With OFR2, we obtain for HgF2 (space group Fm-3m) a ΔEf of -1.4 eV/atom. In experiments on it, the formation enthalpy is -405 kJ/mol, or -1.4 eV/atom (298 K). With rVV10, we obtain for GdPdBi (space group F-43m) a ΔEf of -0.9 eV/atom. With r2SCANh, we obtain for CuBaSeF (space group P4/nmm) a ΔEf of -2.3 eV/atom. With vdW-DF3-opt2, we obtain for PbFCl-type BaClF a ΔEf of -3.5 eV/atom. With B3LYP, we obtain for PbO-type FeTe a ΔEf of -0.3 eV/atom. With rev-vdW-DF2, we obtain for orthorhombic ZnGeN2 (space group Pna21) a ΔEf of -0.3 eV/atom. Calculations on the barium bismuth iron sulfide Ba2BiFeS5 (space group Pnma) with PBE+D3 yield a ΔEf of -1.3 eV/atom. With PBE+D3, we obtain for B2 IrY (space group Pm-3m) a ΔEf of -0.8 eV/atom. In the lab, it shows a formation enthalpy of -132 kJ/mol (powder, direct synthesis calorimetry at 1473 K). With hybrid DFT (HSE06), we obtain for Y-211 (CuY2BaO5) a ΔEf of -2.8 eV/atom. Measurements on it find a formation enthalpy of -2656 kJ/mol (orthorhombic Pnma, 298 K, dissolution calorimetry). Calculations on CsCl-type TlCl with r2SCAN+rVV10 yield a ΔEf of -1.2 eV/atom. In the lab, it shows a formation enthalpy of -48.6 kcal/mol (298 K). Calculations on gillespite I (FeBaSi4O10) with r2SCAN0 yield a ΔEf of -3.0 eV/atom. Calculations on the thallium oxide Tl2O (space group R-3m) with vdW-DF-cx yield a ΔEf of -0.6 eV/atom. When Tl2O (R-3m) is measured, the formation enthalpy is -178 kJ/mol, or -0.615 eV/atom (hexagonal, 298 K). Calculations on Th3P4-type La3Se4 with DFT (r2SCAN) yield a ΔEf of -2.3 eV/atom. In experiments on it, the formation enthalpy is -1340 kJ/mol (298 K). With RPBE, we obtain for Co2FeSi (space group Fm-3m) a ΔEf of -0.3 eV/atom. Experiment gives it a formation enthalpy of -154 kJ/mol (powder, 298 K, high-temperature direct synthesis calorimetry). With optB86b-vdW, we obtain for marcasite-type RuP2 a ΔEf of -0.6 eV/atom. Calculations on skutterudite IrSb3 with LAK yield a ΔEf of -0.4 eV/atom. In the lab, it shows a formation enthalpy of -182 kJ/mol (powder, high-temperature direct synthesis calorimetry). With BLYP, we obtain for the indium phosphide InP a ΔEf of -0.3 eV/atom. In experiments on it, the formation enthalpy is -22.3 kcal/mol (298 K). Calculations on ZnBi2B2O7 (space group Pba2) with rVV10 yield a ΔEf of -1.9 eV/atom. Calculations on antifluorite Be2B (space group Fm-3m) with rVV10 yield a ΔEf of 0.1 eV/atom. Experiment gives it a formation enthalpy of -16.7 kcal/mol (298 K). Calculations on L12 Pd3Sn (space group Pm-3m) with rev-vdW-DF2 yield a ΔEf of -0.5 eV/atom. With r2SCAN0, we obtain for antifluorite Be2C a ΔEf of -0.3 eV/atom. As measured, it has a formation enthalpy of -117.15 kJ/mol (298.15 K). With MS2, we obtain for zinc-blende HgTe a ΔEf of -0.2 eV/atom. Experimentally, HgTe (F-43m) has a formation enthalpy of -7.6 kcal/mol (298 K). Calculations on K2SO4 (space group Pnma) with LAK yield a ΔEf of -2.1 eV/atom. Experiment gives it a formation enthalpy of -338.6 kcal/mol, or -2.098 eV/atom. Calculations on the lithium platinum boride Li2Pt3B (space group P4332) with optB86b-vdW yield a ΔEf of -0.5 eV/atom.